Crystal & Symmetry & System & experimental value & Method & Remark & Highest optical phonon frequency at Γ [cm-1] \\
\hline
GaBP$_2$ & P$\bar{4}$m2 & - & - & GGA-PBEsol & without LO-TO splitting & 674 \\
PbAl2HfO6 & R32 & - & - & MACE-MPA-0 (machine-learned potential) & without LO-TO splitting & 750 \\
Au4N3Cl3 & C2 & - & - & PET-OMat-S (machine-learned potential) & without LO-TO splitting & 618 \\
rocksalt vanadium mononitride & - & - & - & r²SCAN & without LO-TO splitting & 380 \\
TaSiC2 & P3m1 & - & - & PET-OMAD-S (machine-learned potential) & without LO-TO splitting & 791 \\
B$_2$CS & R3m & - & - & GGA-PBEsol & without LO-TO splitting & 1031 \\
SrCd$_2$P$_2$ & P$\bar{3}$m1 & - & - & GGA-PBE & without LO-TO splitting & 243 \\
WRuN$_2$ & P3m1 & - & - & PET-MAD-S 1.6 (machine-learned potential) & without LO-TO splitting & 670 \\
SrCoSO & Cmcm & - & - & MACE-MPA-0 (machine-learned potential) & not the ground state; without LO-TO splitting & 308 \\
rock-salt CaO & Fm-3m & - & highest zone-centre phonon 295 cm⁻¹ (infrared dielectric response) & GGA-PBEsol & without LO-TO splitting & 277 \\
ordered Sn$_{0.5}$Ge$_{0.5}$O$_2$ & Cmmm & under uniaxial strain of -3% in the [001] direction & - & PET-MAD-S 1.6 (machine-learned potential) & without LO-TO splitting & 809 \\
ordered W$_{0.5}$Mo$_{0.5}$SSe & - & 2D sheet & - & Stillinger-Weber (force field) & without LO-TO splitting & 487 \\
BiSbI6 & - & sheet, +0.8% biaxial strain in its plane & - & GGA-PBEsol & without LO-TO splitting & 165 \\
rocksalt silver monofluoride & - & - & zone-centre TO phonon 5.1 THz, or 170 cm⁻¹ (NaCl structure) & PBE+D3(BJ) & doubtful; without LO-TO splitting & 198 \\
Y$_2$PtZn & P4/mmm & under biaxial strain of +0.5% in the (001) plane & - & GGA-PBE & without LO-TO splitting & 182 \\
AlB2N3 & P63/mmc & - & - & PBE+D3(BJ) & without LO-TO splitting & 1418 \\